Simulation summary

compound  symmetry  system  theory  remark  result  measured
C15 ScAl2  Fd-3m  -  BLYP  -  lattice constant a 7.649 Å  a = 7.58 Å (powder XRD)
Ni2ZrAl  Fm-3m  on the r2SCAN structure  RPA  from hcp Zr  formation energy -0.58 eV/atom  -
L21 Pd2HfGa  -  -  r2SCAN+rVV10  -  lattice constant a 6.352 Å  -
ordered chalcopyrite zinc tin phosphide  -  -  HSEsol  the highest of several in any direction  LO phonon at Γ 374 cm⁻¹  -
AgAsSe2  R-3m  -  AM05  -  formation energy -0.07 eV/atom  AgAsSe2 (phase not stated): formation enthalpy -54.4 kJ/mol (298 K, EMF)
rock-salt sodium iodide  -  -  vdW-DF-cx  -  bulk modulus 16 GPa  bulk modulus 16.1 GPa (295 K, average of room-temperature measurements in Landolt-Börnstein)
alpha-manganese(II,III) oxide  -  -  r2SCAN+D3  D3 may have made this false  spin moment of Mn 3.90 μB  ordered moment 3.25 μB (hausmannite, for Mn, 4.7 K, octahedral B' site)
euclase (BeAlSiO4(OH))  -  -  HSE  -  calculated band gap 7.53 eV  -